Calculated properties

WC run on rock-salt indium(III) nitride in #225 finished: N(EF) = 0.014 states/eV per atom
PBEsol run on Cr4ZnSiC2 in #187, (0001) in-plane biaxial strain of +0.8% finished: near-Fermi-level density of states (DOS, window half-width ≈ 0.2 eV) = 0.705 states/eV per atom, E(ε) − E(0) = 1.151 meV per atom, avg. in-plane stress (+ = tension) = 2.767 GPa
PBEsol run on K3Ca2Cl7 in #139 finished: hole effective mass mh* harmonically averaged over directions = 2.099 m₀
PBE run on AuPd4 in #166 finished: mean atomic volume = 15.9 Å3/atom
PBEsol run on fcc nickel finished: near-Fermi-level density of states (DOS, window half-width ≈ 0.2 eV) = 1.659 states/eV per atom, mean magnitude of the group velocity on the Fermi surface = 2.849 10⁵ m/s, spin polarization P close to the Fermi level = -79.51 %, maximum local spin moment = 0.604 μ_B, direction-averaged ρλ = 3.911 10⁻¹⁶ Ω m²; vs experimental value: ordered moment 0.6 μB (fcc, for Ni, 0 K, neutron diffraction); Ni (Fm-3m): product of resistivity and mean free path 18.3 10⁻¹⁶ Ω m² (film, 295 K, by Fuchs' model, Fuchs-Sondheimer fit of resistivity against thickness)
LDA run on FeB-type titanium monosilicide, under uniaxial strain of -1% in the [100] direction finished: mean atomic volume = 14.1 Å3/atom
LDA run on Sc2TaNbN4 in #156 finished: calculated band gap Eg = 0.00 eV
PET-OMat-S (machine-learned potential) run on Hg2SSe in Cm finished: mean atomic volume = 28.9 Å3/atom
PBE run on gaspéite (nickel(II) carbonate), antiferromagnetic order between adjacent (0001) planes finished: calculated band gap Eg = 1.65 eV
PBEsol run on LiSbO3 in R-3, on the lattice of LiBiO3 finished: electron band mass = 0.39 m₀
PBE run on vanadium(IV) oxide(B), biaxially strained by +2% in the (100) plane, cell otherwise fixed finished: net magnetization = 0.33 μ_B/atom
PBEsol+D3(BJ) run on Bi2Se2Te, ultrathin sheet, -1.5% in-plane biaxial strain finished: E(ε) − E(0) = 3.946 meV per atom, mean in-plane 2D stress (positive = tensile) = -1.315 N/m
CHGNet 0.3.0 (machine-learned potential) run on HfTi3O8 in #21, (100) in-plane biaxial strain of -1.5% finished: E(ε) − E(0) = 3.032 meV per atom, avg. in-plane stress (+ = tension) = -2.620 GPa
PET-OMat-S (machine-learned potential) run on CdLiBi in #129 finished: lowest Γ-point phonon frequency excluding acoustic modes (imaginary reported as negative) = 24.92 cm⁻¹
GFN1-xTB (tight binding) run on GeSi9 in R3m, +3% biaxial strain in the (0001) plane, other dimensions held finished: hole effective mass mh* harmonically averaged over directions = 0.311 m₀, E(ε) − E(0) = 22.23 meV per atom, avg. in-plane stress (+ = tension) = 4.780 GPa
r²SCAN run on palladium monosilicide in #216, under an applied pressure of 12 GPa finished: near-Fermi-level density of states (DOS, window half-width ≈ 0.2 eV) = 0.387 states/eV per atom, mean magnitude of the group velocity on the Fermi surface = 10.82 10⁵ m/s